Simulation summary

Ti8C5 [R-3m], +0.5% biaxial strain in the (11-20) plane by r²SCAN+D3(BJ)-ATM -> density of states within about 0.4 eV of the Fermi level 0.472 states/eV per atom, energy relative to the unstrained cell 0.786 meV/atom, mean in-plane stress, positive in tension 1.985 GPa
ordered Cd1.5Mg0.5SnS3 [P4mm] by r2SCAN (remark: doubtful) -> density of states within about 0.4 eV of the Fermi level 0.075 states/eV per atom
ordered AuTe0.125S0.375Se0.5 [P3m1] by LDA (remark: doubtful) -> density of states within about 0.4 eV of the Fermi level 0.324 states/eV per atom
B7N4P3 [R3m], +1.5% biaxial strain in the (0001) plane by PBE -> density of states within about 0.4 eV of the Fermi level 0.028 states/eV per atom
Pb2Si4CGe5 [P3m1], on the lattice of Sn2Si4CGe5 by PBE -> density of states within about 0.4 eV of the Fermi level 0.205 states/eV per atom
Nb8Al2C3N3 [P-3m1] by PW91 -> density of states within about 0.4 eV of the Fermi level 0.408 states/eV per atom
Li2Pd3SC8 [R-3m] by r2SCAN -> density of states within about 0.4 eV of the Fermi level 0.521 states/eV per atom
CSi5 [Cmc21] by PBE -> density of states within about 0.4 eV of the Fermi level 0.077 states/eV per atom
RuV2WO10 [Pmn21], +2% biaxial strain in the (001) plane by PBE (remark: doubtful: the average over energy may be far from the value at the Fermi level itself, and can even change the other way) -> density of states within about 0.4 eV of the Fermi level 0.286 states/eV per atom
MnFe4B2P [I4/mcm] by MS2 -> density of states within about 0.4 eV of the Fermi level 0.529 states/eV per atom, spin polarisation near the Fermi level -12.25 %, largest spin moment on one atom 2.407 μB
Ni9Sn2Sb [I4/mmm], +3% uniaxial strain along [100] by PBEsol (remark: doubtful: the average over energy may be far from the value at the Fermi level itself, and can even change the other way) -> density of states within about 0.4 eV of the Fermi level 0.883 states/eV per atom
ordered Ta0.25Nb0.75N [C2], C2 order with 38% unlike pairs by PBE -> density of states within about 0.4 eV of the Fermi level 0.114 states/eV per atom
TiVO4 [P-421m], +1% biaxial strain in the (001) plane by PBEsol -> density of states within about 0.4 eV of the Fermi level 0.397 states/eV per atom, spin polarisation near the Fermi level 79.97 %, largest spin moment on one atom 0.920 μB, energy relative to the unstrained cell 2.186 meV/atom, mean in-plane stress, positive in tension 3.807 GPa
TaWMo2Se8 [Pmm2] by LDA (remark: doubtful) -> density of states within about 0.4 eV of the Fermi level 0.267 states/eV per atom
MnFe2Ni9 [P-3m1], -0.75% biaxial strain in the (0001) plane by PBEsol -> density of states within about 0.4 eV of the Fermi level 0.845 states/eV per atom, spin polarisation near the Fermi level -32.87 %, largest spin moment on one atom 3.143 μB, energy relative to the unstrained cell 1.746 meV/atom, mean in-plane stress, positive in tension -3.647 GPa
ordered Ta0.5Nb0.5N [P-6], -1.6% biaxial strain in the (0001) plane by PBE -> density of states within about 0.4 eV of the Fermi level 0.138 states/eV per atom, energy relative to the unstrained cell 12.08 meV/atom, mean in-plane stress, positive in tension -10.29 GPa
B27 titanium monosilicide by RPBE (remark: doubtful: the average over energy may be far from the value at the Fermi level itself, and can even change the other way) -> density of states within about 0.4 eV of the Fermi level 0.437 states/eV per atom
IrO2 [Pa-3] by PBE -> density of states within about 0.4 eV of the Fermi level 0.603 states/eV per atom
Hf5N5O2 [C2/m], -1.6% biaxial strain in the (001) plane by PBE -> density of states within about 0.4 eV of the Fermi level 0.103 states/eV per atom, energy relative to the unstrained cell 10.33 meV/atom, mean in-plane stress, positive in tension -8.833 GPa
MnCoSi [Pnma] by LDA (VWN) -> density of states within about 0.4 eV of the Fermi level 0.849 states/eV per atom, spin polarisation near the Fermi level -10.98 %, largest spin moment on one atom 2.538 μB; vs measured: ordered moment 2.2 μB (powder, for Mn, neutron diffraction)
HfTi4Se10 [P-3m1], -1.2% biaxial strain in the (0001) plane by SCAN -> density of states within about 0.4 eV of the Fermi level 0.238 states/eV per atom
Ta2NbC3 [C2/m], Immm order by PBE -> density of states within about 0.4 eV of the Fermi level 0.335 states/eV per atom
ordered HfW0.5Mo1.5N3 [P3m1], at 4.5 GPa by PBEsol -> density of states within about 0.4 eV of the Fermi level 0.381 states/eV per atom
Hf3Ti2Si3 [P63/mcm] by r²SCAN+rVV10 -> density of states within about 0.4 eV of the Fermi level 0.502 states/eV per atom